DFT results

## WTiO5 (Pmc2_1, orthorhombic)
DFT-PBE results
remark: doubtful
effective mass of electrons: 1.48 m_0

## ordered Ta1.5Nb0.5O5 (Pm, monoclinic), pressure: 15 GPa
DFT-PBEsol results
a: 3.811 Å
b lattice parameter: 3.754 Å
unit-cell edge length c: 12.69 Å
theoretical density: 7.278 g/cm3
average nearest-neighbor distance: 1.871 Å
shortest O nearest-neighbour distance: 1.795 Å

## barium monoferrite (Fe2BaS4), +2% uniaxial strain parallel to [100]
DFT-PBE results
volume: 22.6 A^3/atom

## CuAuRb2O4 (Amm2, orthorhombic), same cell size and shape as Cs2AuCuO4
mBJ results
calculated band gap: 1.86 eV

## TiSiC2 (R3m, rhombohedral)
DFT-PBEsol results
ΔHf: -0.09 eV/atom

## ordered Si0.125Ge0.875 (Pmm2, orthorhombic), (100)-plane biaxial strain: -1%
CHGNet 0.3.0 (machine-learned potential) results
energy relative to the unstrained structure: 0.349 meV per atom
average in-plane stress (tensile positive): -0.182 GPa

## Ba2OI2 (Cmmm, orthorhombic), -1% uniaxial strain parallel to [010]
DFT-PBE results
calculated min. direct gap: 2.683 eV

## Ni6Pd (R-3, rhombohedral)
MEAM (force field) results
remark: without LO-TO splitting
top zone-centre optical mode: 275 cm-1

## κ-Co3AlC (Pm-3m)
DFT-PBE results
remark: doubtful
electronic density of states near the Fermi level (within about 0.2 eV): 0.519 states/eV per atom

## α-Si3N4 (P31c), -1% uniaxial strain along [11-20]
GFN1-xTB (tight binding) results
effective mass of electrons: 0.90 m_0
experiment: Si3N4 (amorphous): electron mass 0.5 m_e (film, approximate value)

## NiCoFe (Pmm2, orthorhombic)
EAM (force field) results
lowest optical-branch frequency at the BZ center (negative for an imaginary mode): 62.02 cm-1

## CrFePtAu (Pmm2)
DFT (LDA) results
net spin moment: 0.00 μ_B/atom

## ordered MoSe1.75Te0.25 (Cm, monoclinic), under uniaxial strain of +2% in the [001] direction, other dimensions fixed
r²SCAN+D3(BJ) results
hole eff. mass (directional harmonic avg.): 0.943 m_0
energy relative to the unstrained structure: 4.196 meV per atom
applied uniaxial stress (σ > 0 for tension): 3.308 GPa

## ZnPb2Se3 (P-3m1, trigonal), same cell size and shape as Pb2CdSe3
DFT-PBE results
calculated min. direct gap: 0.287 eV

## ZnBeSeTe (P3m1, trigonal), (0001)-plane biaxial strain: -1.5%
RPBE results
effective mass of electrons: 0.20 m_0

## ordered Ge0.5Si0.5O2 (P-42_1m, tetragonal)
CHGNet 0.3.0 (machine-learned potential) results
volume: 8.9 A^3/atom

## CuAu-ordered In0.5Ga0.5P, (001)-plane biaxial strain: -1.5%
HSE06@PBE results
calculated min. direct gap: 1.556 eV
experiment: unstrained In0.5Ga0.5P (alloy, F-43m): band gap 1.9 eV (298 K, direct, random alloy (disordered Ga/In))

## VAuO2 (R-3m, rhombohedral)
DFT (LDA) results
remark: doubtful: it relaxed to a cell whose proportions differ from the given one's by over 8%
electronic density of states near the Fermi level (within about 0.2 eV): 0.626 states/eV per atom
average Fermi velocity: 3.021 10⁵ m/s
spin polarization near the Fermi level: 18.73 %
largest local spin magnetic moment μ_spin: 0.414 Bohr magnetons

## AlGaSe3 (R-3c, rhombohedral)
PET-MAD-S 1.6 (machine-learned potential) results
volume: 22.2 A^3/atom

## cubic perovskite ZnKF3
DFT-PBE results
volume: 14.1 A^3/atom
experiment: volume 13.29 Å³/atom (diffraction)

## KF (Fm-3m), +2% uniaxial strain along [001], other dimensions held
revPBE+D3(BJ) results
effective mass of electrons: 0.56 m_0

## SnK2Br6 (P2_1/c, monoclinic), (001)-plane biaxial strain: -1%
r²SCAN+rVV10 results
remark: doubtful
hole eff. mass (directional harmonic avg.): 3.522 m_0

## Ta2W2Se5Te3 (P3m1), +4.5% biaxial strain in the (0001) plane, other dimensions held
DFT (LDA) results
remark: doubtful: the average over energy may be far from the value at the Fermi level itself, and can even change the other way
electronic density of states near the Fermi level (within about 0.4 eV): 0.374 states/eV per atom

## Nb6AsP5 (C2, monoclinic), under uniaxial strain of +3% in the [100] direction, other dimensions fixed
DFT-PBE results
energy relative to the unstrained structure: 16.98 meV per atom
applied uniaxial stress (σ > 0 for tension): 10.93 GPa